First-principles data

According to LDA, orthorhombic ordered Sc<sub>0.75</sub>In<sub>0.25</sub>N (space group Cmmm, orthorhombic) (-1.2% biaxial strain in the (001) plane) has an electron effective mass of 0.25 m_0.
According to PET-OMat-S (machine-learned potential), cubic TaBiBa<sub>2</sub>O<sub>6</sub> (space group Fm-3m, cubic) (+2% uniaxial strain along [001], other dimensions held) has a strain energy of 4.681 meV atom⁻¹ and an applied uniaxial stress (σ > 0 for tension) of 4.391 GPa.
According to PBEsol, tetragonal TiSi<sub>3</sub>O<sub>8</sub> (space group I-42d, tetragonal) (I-4 order) has a cell volume per atom of 19 Å3/atom.
According to PBEsol, cubic perovskite MnKF<sub>3</sub> has a cell volume per atom of 14 Å3/atom. In the lab, it shows a volume of 14.65 Å³/atom (293 K, diffraction).
According to HSE06@PBE, hexagonal MoSeTe (space group P-6m2, hexagonal) has a calculated min. direct gap of 1.142 eV.
According to PET-OMat-S (machine-learned potential), TaNbW2Al12 (space group Pmmm) has a formation energy per atom of -0.3 eV/atom.
According to PBE, K2ZnZrO4 (space group F-43m) (at 6 GPa) has a cell volume per atom of 21 Å3/atom.
At the LDA level, Al4As3Sb (space group Pmm2) (-2.4% biaxial strain in the (100) plane) shows a strain energy of 12.56 meV atom⁻¹ and an average in-plane normal stress (+ tensile, − compressive) of -3.578 GPa.
According to PBE, rhombohedral ErLaPAs (space group R3m, rhombohedral) (+0.5% uniaxial strain along [0001]) has a total magnetic moment per atom of 0.7 μ_B/atom.
At the MACE-MPA-0 (machine-learned potential) level, WTa5Cr2N8 (space group C2/m) (remark: without LO-TO splitting) shows a top zone-centre optical mode of 592 1/cm.
According to PET-OMAD-S (machine-learned potential), cubic Al<sub>2</sub>Y (space group Fd-3m, cubic) (+1.5% biaxial strain in the (001) plane, other dimensions held) has a strain energy of 5.049 meV atom⁻¹ and an average in-plane normal stress (+ tensile, − compressive) of 2.659 GPa.
According to vdW-DF2, filled skutterudite Fe<sub>4</sub>LaP<sub>12</sub> (remark: doubtful) has a near-Fermi-level density of states (DOS, window half-width ≈ 0.4 eV) of 0.294 states/eV per atom.
At the revTPSS level, cubic Mn<sub>4</sub>N (space group Pm-3m, cubic) (remark: doubtful: it includes the strain energy of another functional's geometry) shows a formation energy per atom of -0.2 eV/atom. In experiments on it, the formation enthalpy is -30 kcal/mol, or -0.26 eV/atom (298 K).
At the PBE level, ZrTi3Si2Ge2 (space group Pm) (at 16 GPa) shows a cell volume per atom of 15 Å3/atom.
According to MS2, hexagonal ordered Si<sub>0.5</sub>Ge<sub>0.5</sub> (space group P6<sub>3</sub>/mmc, hexagonal) has a near-Fermi-level density of states (DOS, window half-width ≈ 0.2 eV) of 0.358 states/eV per atom and a ⟨v<sub>F</sub>⟩ of 11.27 10⁵ m/s.
At the r2SCAN level, cubic CoRh (space group Fd-3m, cubic) shows a near-Fermi-level density of states (DOS, window half-width ≈ 0.4 eV) of 1.012 states/eV per atom, a spin polarization near the Fermi level of -53.28 % and a highest spin moment of any atom of 2.034 μ_B.
At the r2SCAN level, tetragonal IrZr<sub>2</sub> (space group I4/mcm, tetragonal) (-0.5% biaxial strain in the (001) plane) shows a cell volume per atom of 20 Å3/atom.
At the PBEsol level, trigonal Ga<sub>3</sub>N<sub>2</sub>As (space group P3m1, trigonal) (-0.5% biaxial strain in the (0001) plane) shows a near-Fermi-level density of states (DOS, window half-width ≈ 0.2 eV) of 0.157 states/eV per atom, a strain energy of 0.718 meV atom⁻¹ and an average in-plane normal stress (+ tensile, − compressive) of -1.114 GPa.
At the PBEsol level, rhombohedral ordered PbSe<sub>0.5</sub>Te<sub>0.5</sub> (space group R-3m, rhombohedral) shows a cell volume per atom of 31 Å3/atom.
At the PBEsol level, rhombohedral InLaSeTe (space group R3m, rhombohedral) (on the lattice of LaInSTe) shows a mean NN distance of 3.086 Å and a mean distance d<sub>avg</sub> of the 3 nearest atoms from the Se site of 2.954 Å.
At the mBJ level, trigonal Zn<sub>2</sub>CdMgS<sub>4</sub> (space group P3m1, trigonal) (+2% biaxial strain in the (0001) plane, other dimensions held) shows a calculated electronic band gap of 3.2 eV.
According to PBEsol, trigonal B<sub>2</sub>NAs (space group P3m1, trigonal) (on the lattice of B2NP) (remark: without LO-TO splitting) has a top zone-centre optical mode of 1051 1/cm.
At the PBEsol level, trigonal GaInPAs (space group P3m1, trigonal) (+2.25% uniaxial strain along [0001], other dimensions held) (remark: doubtful: the gap is so narrow that the bands may be crossed or inverted) shows a calculated min. direct gap of 0.097 eV.
According to PBE0@PBE, tetragonal CaSrNa<sub>5</sub>P<sub>3</sub> (space group I-4m2, tetragonal) has a calculated electronic band gap of 1.9 eV.
At the PET-OMat-S (machine-learned potential) level, GeTi3O8 (space group C2) shows a cell volume per atom of 24 Å3/atom.
According to rigid-ion Morse (force field), tetragonal TiZrSr<sub>2</sub>O<sub>6</sub> (space group P4mm, tetragonal) (remark: doubtful) has a cell volume per atom of 13 Å3/atom.
According to LDA, tetragonal Ag<sub>4</sub>ScKO<sub>4</sub> (space group I-4m2, tetragonal) (at 5 GPa) (remark: doubtful) has a reciprocal of the direction-averaged inverse hole effective mass of 1.627 m_0.
According to HSE06, monoclinic TiHfSi<sub>4</sub>N<sub>8</sub> (space group Pm, monoclinic) has a calculated min. direct gap of 3.493 eV.
At the PET-MAD-S 1.6+D3(BJ) (machine-learned potential) level, cubic CsPbCl3 (space group Pm-3m) (at 2 GPa) shows a K<sub>0</sub> of 34 GPa. As measured, CsPbCl3 (cubic perovskite, Pm-3m) at ambient pressure has a bulk modulus of 20.5 GPa (single crystal, 323 K, adiabatic, Hill average from single-crystal elastic constants, ultrasonic pulse).
According to SevenNet-l3i5 (machine-learned potential), monoclinic AgCs<sub>4</sub>F<sub>5</sub> (space group C2/m, monoclinic) has a cell volume per atom of 31 Å3/atom.
At the LDA level, an isolated sheet of CrTa<sub>3</sub>Se<sub>8</sub> shows a formation energy per atom of -0.7 eV/atom.
According to r2SCAN, tetragonal ZnBaAsF (space group P4/nmm, tetragonal) (-0.8% uniaxial strain along [100]) has a calculated min. direct gap of 0.594 eV.